With DFT-PBEsol, we obtain for HfSc2PdCu2Zn3 (Amm2) (+0.75% biaxial strain in the (001) plane) a cell volume per atom of 16.0 Å³ per atom.
With DFT-PBEsol, we obtain for Co3Pt2PdNi2 (Pmmm) a cell volume per atom of 12.2 Å³ per atom.
Calculations on D022-MgAl3 (I4/mmm) with DFT-PBEsol yield a cell volume per atom of 17.5 Å³ per atom.
Experimentally, GaTe (C2/m) has a volume of 29.94 Å³/atom (diffraction). Calculations on NaCl-type GaTe with PET-OMat-S (machine-learned potential) yield a cell volume per atom of 26.0 Å³ per atom.
Measurements on O2 Pb1 (P42/mnm) find a volume of 13.88 Å³/atom (diffraction). With DFT-r2SCAN, we obtain for O2 Pb1 (Fm-3m) a cell volume per atom of 12.6 Å³ per atom.
Calculations on Cd4 Fe3 Ru1 (P4/mmm) with DFT-HSE06 (remark: doubtful: the cell isn't fully relaxed) yield a cell volume per atom of 17.1 Å³ per atom.
Calculations on Al5 Sn3 (P4/mmm) with DFT-r2SCAN yield a cell volume per atom of 20.4 Å³ per atom.
As measured, unstrained TiO2 (I41/amd) has a volume of 11.36 Å³/atom (diffraction). Calculations on anatase (TiO2) (-2% biaxial strain in the (001) plane) with GFN1-xTB (tight binding) yield a cell volume per atom of 10.1 Å³ per atom.
With PET-OMat-S (machine-learned potential), we obtain for Ba2 Fe1 O6 Sr1 (Fm-3m) a cell volume per atom of 15.5 Å³ per atom.
Calculations on Au3 Si2 Y1 (P6/mmm) with DFT (LDA) yield a cell volume per atom of 18.1 Å³ per atom.
With PET-OMat-S (machine-learned potential), we obtain for Al2 Lu1 Pt2 (P4/nmm) a cell volume per atom of 18.1 Å³ per atom.
With DFT-r2SCAN, we obtain for Mg2Zr2CoPdIn2 (P-4m2) a cell volume per atom of 18.6 Å³ per atom.
With DFT-PBEsol, we obtain for Cu3 Ga2 Ni3 (Pmmm) (+1.5% biaxial strain in the (010) plane) a cell volume per atom of 11.5 Å³ per atom.
Calculations on Be1 Cd5 S3 Te3 (Cm) with DFT-r2SCAN yield a cell volume per atom of 27.7 Å³ per atom.
Calculations on Mn1 Sn2 Zr6 (P-62m) (at 4 GPa) with DFT-PBEsol yield a cell volume per atom of 20.1 Å³ per atom.
Calculations on ordered KGeBr2I0.5Cl0.5 (Pm) with DFT-r2SCAN yield a cell volume per atom of 34.9 Å³ per atom.
As measured, TiPd (Pm-3m) at ambient pressure has a volume of 16.08 Å³/atom (diffraction). Calculations on B2 TiPd (Pm-3m) (at 2.5 GPa) with MEAM (force field) yield a cell volume per atom of 15.4 Å³ per atom.
Experiment gives unstrained Pd1 Te1 (P63/mmc) a volume of 21.17 Å³/atom (diffraction). With PET-OMat-S (machine-learned potential), we obtain for Pd1 Te1 (Fm-3m) (+1.5% biaxial strain in the (001) plane) a cell volume per atom of 22.4 Å³ per atom.
Experiment gives Cl (Cmce) a volume of 29.12 Å³/atom (160 K, diffraction). Calculations on Cl (I-43m) with rev-vdW-DF2 yield a cell volume per atom of 45.4 Å³ per atom.
Calculations on HgMgSeTe (R3m) with PET-OMat-S (machine-learned potential) yield a cell volume per atom of 32.4 Å³ per atom.
Calculations on Ag2 Ba3 Sb4 (C2/m) with DFT-r2SCAN yield a cell volume per atom of 33.6 Å³ per atom.
With DFT-PBEsol, we obtain for Al2 Cu1 Ni1 (Imm2) a cell volume per atom of 12.7 Å³ per atom.
Calculations on Co2 Ni1 Ta1 (I-4m2) with DFT-r2SCAN yield a cell volume per atom of 12.1 Å³ per atom.
In the lab, unstrained Cu4 Ti3 (I4/mmm) shows a volume of 13.86 Å³/atom (diffraction). With DFT-PBEsol, we obtain for Cu4 Ti3 (I4/mmm) (-1.2% biaxial strain in the (001) plane) a cell volume per atom of 13.3 Å³ per atom.
With PET-OMat-S (machine-learned potential), we obtain for Ag2 Al2 Ni1 Rh1 Ti2 (Fmm2) a cell volume per atom of 15.4 Å³ per atom.
Calculations on Zr4GaCdC2 (P-6m2) with PET-MAD-S 1.6 (machine-learned potential) yield a cell volume per atom of 17.7 Å³ per atom.
Calculations on Bi2 Na1 (Fd-3m) with DFT-PBEsol yield a cell volume per atom of 33.0 Å³ per atom.
With PET-OMat-S (machine-learned potential), we obtain for Pd5 Zr3 (P4/mmm) (+0.75% uniaxial strain along [110]) a cell volume per atom of 17.9 Å³ per atom.
With DFT-PBEsol, we obtain for ordered AgBTe0.25S0.25Se1.5 (P1) a cell volume per atom of 18.6 Å³ per atom.
Calculations on Cd6 S2 Sn1 Te8 Zn3 (P1) with MACE-MPA-0 (machine-learned potential) yield a cell volume per atom of 32.9 Å³ per atom.
Calculations on Hf1 Rh5 (Cmmm) (at 4 GPa) with DFT-PBEsol yield a cell volume per atom of 14.1 Å³ per atom.
With MACE-MPA-0 (machine-learned potential), we obtain for Hf4 In3 W1 (P4/mmm) a cell volume per atom of 21.1 Å³ per atom.